According to DFT-HSE06, ZnCN2 [I-42d] has a length of lattice vector a of 8.957 Å, a lattice constant c of 5.378 Å, a mass per unit volume of 3.245 g/cm3, an average nearest-neighbor distance ⟨d<sub>NN</sub>⟩ of 1.416 Å and a mean nearest-neighbour distance of N of 1.222 Å. Experiment gives it a = 8.805, c = 5.433 Å (293 K, diffraction).

According to PET-OMAD-S (machine-learned potential), a neutral N interstitial in Mg<sub>2</sub>Pd<sub>9</sub>Ta [No. 123] (24-atom host supercell, chemical potentials taken from the elemental phases) has an E<sub>form</sub> of 1.14 eV.

At the HISS level, the BeS<sub>5</sub>Zn<sub>4</sub>(11-20) surface [No. 160] (3.7-Å-thick slab) shows a theoretical minimum direct band gap of 4.736 eV.

At the SevenNet-l3i5 (machine-learned potential) level, a neutral vacancy on the Zn sublattice in Co<sub>2</sub>CrZn<sub>2</sub> [No. 139] (25-atom host supercell, chemical potentials taken from the elemental phases) shows an E<sub>form</sub> of 0.62 eV.

According to DFT-HSE06, RhPt2 [I41/amd] (remark: doubtful: it includes the strain energy of another functional's geometry) has a formation energy from the elements of 0.00 eV per atom.

At the PET-OMAD-S+D3(BJ) (machine-learned potential) level, AlGeP [No. 156] shows an elastic modulus C<sub>44</sub> of 36.54 GPa, a ν (Hill average) of 0.277, a Vickers hardness predicted by an empirical model of 6.335 GPa, a longitudinal sound velocity v<sub>l</sub> (polycrystalline) of 6.234 km s⁻¹, a transverse wave speed c<sub>T</sub> in a polycrystalline solid of 3.465 km s⁻¹ and an elastic Debye temperature θ<sub>D</sub> of 418.5 K.

According to DFT-HSE06, a neutral Ge-on-Te antisite in Ba4GeTeI2 [P2/m] (32-atom cell) has a theoretical E<sub>LUMO</sub> − E<sub>HOMO</sub> of 0.027 eV, a total magnetization of the cell of 2 μB and a highest spin magnetic moment among all atomic sites of 0.400 μB.

According to r²SCAN+rVV10, a freestanding sheet of BiTe<sub>2</sub> [No. 12] (2-layer stack) has a cleavage energy E<sub>cl</sub> of 0.44 J/m2.

At the r²SCAN+rVV10 level, a neutral vacancy on the K sublattice (site 2 of 2) in K<sub>3</sub>O<sub>9</sub>PbTa<sub>2</sub> [No. 164] (30-atom supercell) shows a N(E) within ~0.4 eV of E<sub>F</sub> of 0.540 states/eV per atom.

According to DFT-HSE06, the CaIn<sub>2</sub>LaRh<sub>4</sub>(11-20) surface [No. 187] (11.3-Å-thick slab) has a N(E) within ~0.2 eV of E<sub>F</sub> of 0.466 states/eV per atom.

According to DFT-PBEsol, a neutral vacancy on the Si sublattice (10-fold site) in Ge<sub>2</sub>Ni<sub>3</sub>Si<sub>2</sub>Zr [No. 6] (32-atom supercell) has a maximum host-atom displacement of 2.077 Å.

At the DFT-r2SCAN level, the C<sub>2</sub>CuNa(110) surface [No. 123] (13.1-Å-thick slab) shows a surface energy σ of 0.22 J/m2.